Simulation summary

compound	space group	system	method	calculated band gap Eg [eV]	measured
Pd2Ni3(100) slab	C2/m	3.7 Å thick	DFT-PBE	0.00	-
chalcopyrite CuTlSe2	-	-	DFT-HSE06	0.00	-
In3Al2As2Sb3(100) slab	Imm2	4.4 Å thick	DFT-PBE	1.02	-
SrSiN2	Cmce	-	DFT-PBEsol	2.57	SrSiN2 (P21/c): band gap 4.2 eV (powder, diffuse reflectance)
CaBaS2	R-3m	(11-20) surface, 8.5 Å film	HSE06@PBE	3.23	-
MgZnO2	R3m	-	HSE06@PBE	3.35	Mg0.5Zn0.5O (alloy): band gap 4.5 eV (film, metastable solid solution)
indium antimonide-I(110) slab	-	11.5 Å thick	DFT-PBEsol	0.55	bulk InSb (zinc blende, F-43m): band gap 0.24 eV
Sr6CaLa7	Pm	-	WC	0.00	-
Cd3ZnTe4	P-43m	-	HSE06@PBE	1.61	-
4H-tin diselenide	-	two-dimensional crystal, 5 monolayers	HSE06@PBE	0.90	bulk SnSe2 (P-3m1): band gap 1.03 eV
MgCdZnO3	Cm	-	DFT-PBEsol	0.73	-
CdPSe3	R-3	-	PBE0@PBE	2.71	band gap 2.28 eV (rhombohedral)
B20 PtAl(001) slab	-	9.7 Å thick	DFT-r2SCAN	0.00	bulk PtAl (cubic chiral B20 (FeSi type), P213): band gap 0 eV (metallic, no gap)
Cd2ZnS2Se	P3m1	-	DFT-PBEsol	0.51	-
GaAl2P2As(010) slab	Imm2	3.9 Å thick	DFT (LDA)	1.98	-
Cu2HgSiSe4	C2	-	HSEsol	1.00	-